Calculated properties

1. LuSc2AlO6 [R3]: DFT-r2SCAN m_e* 1.85 m₀
2. Ge3SeTe2 [Immm]: DFT-r2SCAN mass per unit volume 6.081 g/cm³, ⟨d_NN⟩ 2.891 Å, lattice parameter a 4.141 Å, b-axis lattice constant 5.871 Å, length of lattice vector c 12.40 Å, average nearest-neighbor distance at the 6-coordinate Ge site 2.930 Å
3. Zn2SnSiN4 [I-4], -2% biaxial strain in the (001) plane: DFT-PBEsol (remark: without LO-TO splitting) top zone-centre optical mode 795 cm⁻¹
4. hcp Ag [P63/mmc], +2% biaxial strain in the (11-20) plane: WC computed energy band gap 0.00 eV [experiment: unstrained Ag (phase not stated): band gap 0 eV (a metal, no gap)]
5. cubic boron arsenide [F-43m]: AFQMC atomic volume 13.6 Å3/atom [experiment: volume 13.63 Å³/atom (diffraction)]
6. As3PSe6 [Pm]: PET-OMat-S+D3(BJ) (machine-learned potential) B_0 31 GPa
7. NiAs-type barium oxide [P63/mmc], uniaxially strained by -2.4% along [1-100]: DFT-PBEsol lowest zone-centre optic mode frequency (negative when imaginary) 82.46 cm⁻¹, ε_∞ (isotropic average) 4.681, n_∞ (orientational average) 2.163 [experiment: unstrained BaO (Fm-3m): electronic permittivity 4 (298 K), refractive index 1.98 (at 589.3 nm, 293 K)]
8. RbScGeCl6 [P312]: G0W0+BSE E_b^exc of the direct-exciton ground state 1.302 eV, optical gap (lowest bright exciton) 4.524 eV, BSE refractive index at 589 nm 1.847
9. Zn3S2Te [I-4m2]: DFT-HSE06 computed direct gap E_g,dir 2.191 eV
10. TiNbGe [I4/mmm]: DFT-PBEsol atomic volume 16.6 Å3/atom
11. ZrW2S6 [C2/m]: r²SCAN+SOC electronic DOS in a window of about ±0.2 eV centered on the Fermi energy 0.276 states/eV per atom
12. ZrPtSe2Te2 [P3m1], uniaxially strained by -0.75% along [11-20]: r²SCAN+D3(BJ) lowest zone-centre optic mode frequency (negative when imaginary) 26.95 cm⁻¹
13. ordered Ga0.5Al0.5N [P4/mmm], (100)-plane biaxial strain: +2%: DFT-r2SCAN atomic volume 9.1 Å3/atom
14. Rb4Li2BiSb [Amm2], uniaxially strained by -1.5% along [001]: HSE12 lowest zone-centre optic mode frequency (negative when imaginary) 41.41 cm⁻¹
15. Na2LiAg2AuC6 [C2]: DFT-PBEsol isotropic aggregate V_P 3.811 km/s, polycrystalline shear wave velocity 2.045 km/s, Debye temperature Θ_D from the average sound velocity 252.9 K
16. BaHfP2O8 [P-3m1], (0001)-plane biaxial strain: +0.75%: DFT-r2SCAN (remark: without LO-TO splitting) top zone-centre optical mode 1205 cm⁻¹